First-principles data

[HSEsol] B1 cadmium sulphide: calculated direct gap Eg,dir = 2.922 eV [observed: CdS (P63mc): band gap 2.42 eV (bulk)]
[PBE0+D3(BJ)-ATM] monoclinic tantala in P2₁/m: calculated direct gap Eg,dir = 5.498 eV [observed: Ta2O5 (Amm2): band gap 4.0 eV (powder, diffuse reflectance)]
[r2SCAN] anatase-type zirconium dioxide in I4₁/amd (remark: without LO-TO splitting): highest-frequency Γ mode without LO–TO splitting = 617 1/cm [observed: ZrO2 (monoclinic, P21/c): highest zone-centre phonon 753 cm⁻¹ (powder, Raman spectroscopy)]
[LDA] orthorhombic KMgHBr₂ in Pmmm: bulk elastic modulus = 34 GPa
[PET-OMat-S (machine-learned potential)] antiferrodistortive STO, (001) biaxial strain, ε = -1.5%: lowest zone-center optical phonon frequency (negative if imaginary) = -171.7 1/cm
[PBE] monoclinic TiPt₇Si₅Ge₃ in Pm: near-Fermi-level density of states (DOS, window half-width ≈ 0.4 eV) = 0.396 states/eV per atom
[PBEsol] monoclinic CuGaW₂O₈ in P2, (100) biaxial strain, ε = -1.5%: atomic volume = 10.5 Å^3/atom
[PBEsol] Cs3BrI2 in I4/mmm, -2.25% biaxial strain in the (001) plane, other dimensions held: ⟨dNN⟩ = 3.649 Å, shortest Br–X distance (X in the first shell) = 3.619 Å, maximum distance from Br to its first-shell neighbors = 3.676 Å
[LDA] hexagonal TaMoSe₄ in P6̄m2: atomic volume = 20.1 Å^3/atom
[HSE06] trigonal V₃S₄Se₂ in P3̄m1, lattice fixed to that of Sn₃S₄Se₂: highest spin moment of any atom = 1.708 μB
[GLLB-SC] SiGe5N8 in Pm: average electron effective mass = 0.29 m_0
[SCAN] WSSe, nanosheet, biaxial in-plane strain ε = +1%: strain-induced change in total energy = 3.117 meV per atom, mean in-plane 2D stress (positive = tensile) = 1.690 N/m
[MACE-MPA-0 (machine-learned potential)] 6H-SiC in P63mc, -1% biaxial strain in the (0001) plane: atomic volume = 10.4 Å^3/atom [observed: unstrained SiC (6-layer polytype, P63mc): volume 10.36 Å³/atom (diffraction)]
[LDA] orthorhombic Sn₂Cd₂SeTe₃ in Pmm2, ε_[001] = +2.4%, uniaxial: near-Fermi-level density of states (DOS, window half-width ≈ 0.2 eV) = 0.229 states/eV per atom
[PBEsol] Sn4S7Se in R3m, +3.6% biaxial strain in the (0001) plane, other dimensions held: average electron effective mass = 0.22 m_0
[LDA] orthorhombic SnSi₃ in Fmm2, ε_[001] = +1%, uniaxial: atomic volume = 23.9 Å^3/atom
[PBE] monoclinic HfWN in Cm: atomic volume = 13.6 Å^3/atom
[SevenNet-0 (machine-learned potential)] alpha-cristobalite aluminium phosphate: relative energy vs. the P3221 polymorph = -7.40 meV per atom
[revPBE] trigonal BeZnSe₂ in P3m1, [0001]–[112̄0] shear strain: +1.5% (remark: doubtful; without LO-TO splitting): highest-frequency Γ mode without LO–TO splitting = 666 1/cm
[r2SCAN] CrO3 in Ama2: calculated direct gap Eg,dir = 2.330 eV [observed: optical gap 2.0 eV (crystalline)]
[PBE] GeS in R3m: atomic volume = 21.0 Å^3/atom [observed: GeS (Pnma): volume 20.48 Å³/atom (diffraction)]
[PBEsol] scheelite-type strontium tungstate (remark: without LO-TO splitting): highest-frequency Γ mode without LO–TO splitting = 912 1/cm [observed: highest zone-centre phonon 921 cm⁻¹ (room-temperature Raman scattering)]
[PET-OMat-S (machine-learned potential)] Sc4InN5 in C2/m: atomic volume = 11.8 Å^3/atom
[PBE+D3(BJ)-ATM] cubic Ag₃NbSe₄ in P4̄3m: mh* (harmonic average over directions) = 0.618 m_0, polycrystalline shear modulus in the Voigt-Reuss-Hill approximation = 10.73 GPa, Hill Young's modulus EH = 28.10 GPa, elastic tensor component C11 = 52.53 GPa, elastic tensor component C12 = 10.60 GPa